DFT results

## MnCu4In (P63mc)
r2SCAN results
near-Fermi-level density of states (DOS, window half-width ≈ 0.4 eV): 0.287 states/eV per atom
near-E_F spin polarization: 13.29 %
maximum local spin moment: 4.310 Bohr magnetons
observed: ordered moment 4.5 μB (for Mn, at 22 K, by neutron diffraction)

## MgY3Pd2CuAl2 (Amm2), (0 1 0) surface, t_film = 12.3 Å
HSE06 results
remark: doubtful: it includes the strain energy of another functional's geometry
E_surf: 1.45 J m-2

## Au (Fm-3m), Nb substituting for Au, 1 in 27
r2SCAN results
remark: doubtful
substitution energy: 0.56 eV

## Pt4Al5In (Cm)
PBEsol results
formation energy from the elements: -0.89 eV atom⁻¹

## NbAg3 (Fm-3m)
PBEsol results
B_0: 151 GPa

## MgScAu2Si2 (Amm2)
HSE06 results
near-Fermi-level density of states (DOS, window half-width ≈ 0.4 eV): 0.251 states/eV per atom

## Pd3CuGa2 (P4/mmm)
r²SCAN+rVV10 results
near-Fermi-level density of states (DOS, window half-width ≈ 0.4 eV): 0.340 states/eV per atom

## HfRh4Zn2Al (P4/mmm), silver incorporated on the rhodium sublattice (Ag_Rh), 1-in-16 replacement
r2SCAN results
substitution energy: 1.77 eV